crystal  space group  system  method  remark  result  measured
ordered In0.6Al0.4As0.2Sb0.8  #160  biaxially strained by -0.5% in the (0001) plane  BEEF-vdW  without LO-TO splitting  highest phonon wavenumber at q = 0 (without LO–TO splitting) 334 cm⁻¹  -
HfCuZn  P-6m2  -  DFT (LDA)  -  ΔEf -0.22 eV/atom  -
Sn2Al3AgCa3  #189  -  DFT-PBEsol  -  softest optical mode frequency at q = 0 (negative if unstable) 76.50 cm⁻¹; phonon-induced electrical resistivity parallel to the basal plane at room temperature 32.80 μΩ·cm; phonon contribution to the c-axis resistivity at room temperature 31.86 μΩ·cm; electron-phonon coupling constant λ 0.267; mean free path le of conduction electrons at room temperature 11.31 nm  -
Cu2SrSiS4  #121  biaxially strained by +2.4% in the (001) plane  DFT (r2SCAN)  -  lattice parameter a 6.357 Å; lattice parameter c 7.868 Å; density 3.876 g/cm³; mean nearest-neighbour (NN) spacing 2.315 Å; shortest S–neighbor distance in the first coordination shell 2.134 Å; longest S bond length in the first coordination shell 2.417 Å  unstrained Cu2SrSiS4 (trigonal): density 3.825 g/cm³ (from X-ray cell)
Cd2Hg2Ba3As4  #164  -  hybrid DFT (HSE06)  -  softest optical mode frequency at q = 0 (negative if unstable) -31.50 cm⁻¹  -
ordered Rb0.5K0.5AuSe0.25S0.75  #44  -  DFT-PBEsol  -  K0 15 GPa  -
LaBa3  #25  -  hybrid DFT (HSE06)  without LO-TO splitting  highest phonon wavenumber at q = 0 (without LO–TO splitting) 85 cm⁻¹  -
ordered Sn0.5Si0.5HfO4  #71  -  hybrid DFT (HSE06)  -  calculated band gap 3.83 eV  -
ZnAuCe2Si2  #187  -  SevenNet-0 (machine-learned potential)  -  ΔEf -0.67 eV/atom  -
CrHf5  #123  -  DFT (r2SCAN)  -  net magnetic moment μ 0.43 μB/atom  -
InAgAt4  #82  biaxially strained by -1.6% in the (001) plane  DFT (r2SCAN)  -  strain perpendicular to the (001) plane 1.825 %  -
LuY2AlO6  #156  -  DFT-PBEsol  -  volume 12.0 Å³/atom  -
Au2MgCa  #123  shear strain of +1.2% between the [100] and [001] directions  HISS  -  softest optical mode frequency at q = 0 (negative if unstable) 59.08 cm⁻¹  -
Nb8Cr  I4/mmm  -  SevenNet-0 (machine-learned potential)  -  elastic stiffness c44 2.13 GPa; νH 0.476  -
Si  -  -  DFT-PBEsol  -  volume 20.1 Å³/atom  volume 20.02 Å³/atom (diffraction)
AuSrO2  #12  -  hybrid DFT (HSE06)  -  calculated smallest direct gap 2.875 eV  -